DFT results

Task: estimate the PBEsol result for MgZnLa4O8 (Cmmm) (remark: doubtful).
Answer: hole effective mass mh* harmonically averaged over directions 1.711 m₀

Q: What does LDA give for the (110) facet of VNbN2 (Cmc2_1) (7.9 Å thick film)?
A: The E_vac − EF is 3.23 eV.

Q: What does SevenNet-l3i5+D3(BJ) (machine-learned potential) give for a neutral sulfur monovacancy (site 3 of 3) in W2Mo2S3Se5 (P3m1) (36-atom supercell, elemental reference states)?
A: The ΔEf is 3.20 eV.

Task: estimate the PBE result for BaSrF4 (R-3m).
Answer: lowest optical phonon frequency at Γ (imaginary shown as negative) 76.40 cm-1, direction-averaged optical dielectric constant 2.276, isotropically averaged refractive index n(λ → ∞) 1.508 and signed birefringence (nε − nω) 0.003

Task: estimate the PBEsol result for a substitutional silicon impurity at the phosphorus site in Y2PCl3 (P4/mmm) (1/4 substitution).
Answer: substitution energy E_sub 1.90 eV

Task: estimate the PET-OMat-S (machine-learned potential) result for Li2La2In11Ga (Fmm2).
Answer: E_f -0.32 eV atom⁻¹

Task: estimate the PBE result for Hf substituting for Ta in Ta (Im-3m) (6.25% Hf).
Answer: density of states N(E) averaged over approximately EF ± 0.4 eV 1.352 states/eV per atom

Q: What does PBE give for CoNi4Si10 (Immm)?
A: The lattice parameter a is 3.837 Å, the cell parameter along the b axis is 5.394 Å and the unit-cell parameter c is 19.19 Å.

In experiments on GaSe (P63mc), the band gap is 3.5 eV (film, 1 layer, 77 K, scanning tunnelling spectroscopy).
Task: estimate the HSE06+D3(BJ) result for delta-GaSe (P63mc).
Answer: calculated largest spacing between adjacent energy levels near the Fermi level 1.659 eV and calculated energy of the lowest unoccupied state relative to the highest occupied state 1.659 eV

Task: estimate the PBEsol result for a thin (100)-oriented layer of ordered Sc0.6In0.4N (t_film ≈ 9 Å, surface ∥ parent {211}_cubic, outermost Sc → Al).
Answer: average nearest-neighbor distance ⟨dNN⟩ 2.021 Å, distance between the outermost atomic planes 8.167 Å and dNN between a substituted site and the rest of the film 1.838 Å

Q: What does PET-OMat-S (machine-learned potential) give for a substitutional gallium impurity at the tin site (3-fold site) in Sn4As3 (R-3m) (1/16 substitution)?
A: The substitution energy E_sub is 0.22 eV.

Q: What does WC give for a substitutional gallium impurity at the mercury site (next to 3 S and 1 Se) in Hg2Zn3S2Se3 (Cm) (1/6 substitution) (remark: doubtful)?
A: The total spin magnetic moment of the cell is 0.001 Bohr magnetons and the highest spin moment of any atom is 0.000 Bohr magnetons.

Task: estimate the PBEsol result for the (010) surface of Mn2PAs (Pmc21) (11.8 Å film).
Answer: average nearest-neighbor distance ⟨dNN⟩ 2.269 Å, slab thickness between the outermost nuclei 10.63 Å and shortest interatomic distance d_min 2.181 Å

Q: What does revPBE give for the (110) facet of CsCl-type LiAg (Pm-3m) (11.2 Å thick film) (remark: doubtful)?
A: The density of states N(E) averaged over approximately EF ± 0.2 eV is 0.304 states/eV per atom.

Task: estimate the RPBE result for the (010) facet of Ga2AlSb3 (Imm2) (19.5 Å thick film).
Answer: conduction band minimum below the vacuum level 3.73 eV

Task: estimate the PET-OMAD-S (machine-learned potential) result for Pb substituting for Na in Au2Na (Fd-3m) (1 in 8).
Answer: substitution energy E_sub 1.06 eV